Computed values

With DFT-LDA, we obtain for a Mn atom occupying a Cu lattice site (Mn_{Cu}) in wurtz-stannite MgCu2SiS4 (1 out of 8) a M_tot per cell of 4.071 μ_B and a largest atomic spin magnetic moment of 3.457 μ_B. Calculations on a neutral vacancy on the Te sublattice (V_{Te}) (next to 4 Cd) in Mg2Cd2ZnTe5 (I-4m2, #119) (50-atom simulation cell, with respect to the elemental phases) with SevenNet-l3i5+D3(BJ) (machine-learned potential) yield a defect formation energy of 2.03 eV. Calculations on Mg24B47C (R32, #155) with HSE06 hybrid DFT yield a DOS within ~0.4 eV of E_F of 0.173 states/eV per atom. With MACE-MPA-0 (machine-learned potential), we obtain for paratellurite (TeO2) an elastic stiffness c44 of 29.68 GPa and a Poisson's ratio from the Hill-averaged bulk and shear moduli of 0.223. Experimentally, it has a C44 of 26.6 GPa (303 K, resonant ultrasound spectroscopy) and a Poisson's ratio of 0.31 (tetragonal, 298 K, Hill average from single-crystal constants, ultrasonic pulse). Calculations on the (110) surface of Y3Ru2Zn (P4/mmm) (9.6 Å film) with BEEF-vdW yield an electron work function of 3.72 eV. With PET-OMAD-S (machine-learned potential), we obtain for a La atom occupying a Ba lattice site (La_{Ba}) in BaZn2GeSi (I4mm, #107) (1 out of 5) a substitution energy of -0.23 eV. With HSE06 hybrid DFT, we obtain for the Sc2TiAs3 (110) surface (I4/mmm, #139) (t_film = 5.3 Å) a calculated E_g of 0.00 eV. With r2SCAN meta-GGA, we obtain for a neutral vacancy on the Cu sublattice (V_{Cu}) in PdAu3Cu2In3 (P-62m, #189) (27-atom host supercell) a DOS within ~0.4 eV of E_F of 0.348 states/eV per atom. Calculations on a neutral Co-on-Ni antisite (Co_{Ni}) in NiCo2O4 (I4_1/amd, #141) (28-atom host supercell) with HSE06 hybrid DFT yield a M_tot per cell of 9 μ_B and a largest atomic spin magnetic moment of 2.633 μ_B. Calculations on a neutral S-on-As antisite (S_{As}) (site 1 of 2) in Sc4As3S (Cmmm, #65) (32-atom simulation cell, with respect to the elemental phases) with r2SCAN+SOC (remark: doubtful: it includes the strain energy of another functional's geometry) yield a defect formation energy of -1.05 eV. Calculations on Li3Hg2In3Se3S5 (P1, #1) with DFT-LDA (remark: doubtful: it includes the strain energy of another functional's geometry) yield a ΔH_mix relative to Li3Hg2In3Se8 (P-4) and Li3Hg2In3S8 (P-4) of 5.206 meV/atom. Calculations on the (100) surface of BaAg2Zn2 (I4/mmm) (4.7 Å film) with HSE06 hybrid DFT yield an electron work function of 3.08 eV. With SOGGA, we obtain for a freestanding sheet of TiPtSe4 (C2/m, #12) (3L) an E_vac − E_CBM of 4.80 eV. Calculations on a neutral vacancy on the Ta sublattice (v_{Ta}) in TiTa2VSi8 (C2, #5) (36-atom host supercell) with r2SCAN meta-GGA yield a DOS within ~0.4 eV of E_F of 0.376 states/eV per atom. Calculations on the (001) surface of Ba2MgO3 (C2/c) (6.2 Å film) with DFT (PBEsol) yield an ionization potential (IP) of 4.21 eV. Calculations on the In2GaAsSb2 (100) surface (I-4m2, #119) (t_film = 4.4 Å) with HISS+SOC yield an ionization potential (IP) of 5.31 eV. With SOGGA, we obtain for C substituting for S (site 2 of 3) in HfS3 (P21/m) (1 in 24) (remark: doubtful: it includes the strain energy of another functional's geometry) a substitution energy of 4.18 eV. With HSE06 hybrid DFT, we obtain for a neutral Ge interstitial in Sn5GeSi4 (Cm) (30-atom cell) a calculated widest band gap in the vicinity of the Fermi level of 0.445 eV and a calculated E_LUMO − E_HOMO of 0.000 eV. Calculations on the InAlPAs (010) surface (Cm, #8) (t_film = 8.2 Å) with PET-OMAD-S (machine-learned potential) yield a surface energy of 0.71 J/m2. Calculations on a neutral vacancy on the Pt sublattice (V_{Pt}) (site 2 of 3) in Ba2Pt4NiGe3 (P-4m2, #115) (30-atom simulation cell, with respect to the elemental phases) with r2SCAN meta-GGA yield a defect formation energy of 1.17 eV. With HSE06 hybrid DFT, we obtain for Rb2Se2O7 (C2/c, #15) a lattice parameter a of 13.50 Å, a b of 7.936 Å and a c-axis lattice parameter of 7.871 Å. With DFT (PBEsol), we obtain for a Ta atom occupying a Sc lattice site (Ta_{Sc}) (6-fold site) in ScO (R-3m, #166) (doped with 12.5% tantalum) a calculated E_LUMO − E_HOMO of 0.000 eV. With HSE06 hybrid DFT, we obtain for PbIn2O4 (Fd-3m, #227) a lattice parameter a of 9.486 Å, a theoretical density of 7.793 g/cm3, an average nearest-neighbor distance ⟨d_NN⟩ of 2.230 Å and an average distance from In to its 6 nearest neighbors of 2.209 Å. Calculations on Lu3ScH4O4Se4 (Cm) with BEEF-vdW (remark: doubtful) yield a hole effective mass (harmonic mean over directions) of 0.742 m_e. With HSE06 hybrid DFT, we obtain for Ag2Ga4As2SeS3 (C2) (remark: doubtful: it includes the strain energy of another functional's geometry) a ΔH_mix relative to AgGa2AsSe2 (I-4m2) and AgGa2AsS2 (I-4m2) of -0.019 meV/atom. With DFT-LDA, we obtain for La8Ge5Bi (I-4, #82) a DOS within ~0.4 eV of E_F of 0.624 states/eV per atom. Calculations on a neutral Fe-on-Ni antisite (Fe_{Ni}) in Sr2FeNiO6 (Fm-3m, #225) (40-atom host supercell) with DFT (PBEsol) yield a largest atomic spin magnetic moment of 2.527 μ_B. Calculations on Pb2CdSe3 (P-3m1, #164) with DFT-LDA yield a hole effective mass (harmonic mean over directions) of 0.332 m_e. With PET-OMAD-S+D3(BJ) (machine-learned potential), we obtain for a Cl atom occupying a Te lattice site (Cl_{Te}) in WSTe (P-6m2, #187) (1 out of 8) a substitution energy of -0.61 eV. With BLYP, we obtain for Co substituting for Ir in BaIr2In9 (P6/mmm) (1 in 4) a DOS within ~0.4 eV of E_F of 0.304 states/eV per atom. With r2SCAN+D3(BJ), we obtain for a Re atom occupying a Si lattice site (Re_{Si}) (site 4 of 5) in 15R-SiC (R3m, #160) (1 out of 35) a M_tot per cell of 1 μ_B and a largest atomic spin magnetic moment of 0.523 μ_B. With MACE-MPA-0 (machine-learned potential), we obtain for Sc3Cu3Se4S2 (Cm, #8) a polycrystalline transverse sound velocity of 2.485 km s⁻¹ and a Debye temperature Θ_D from the average sound velocity of 303.3 K.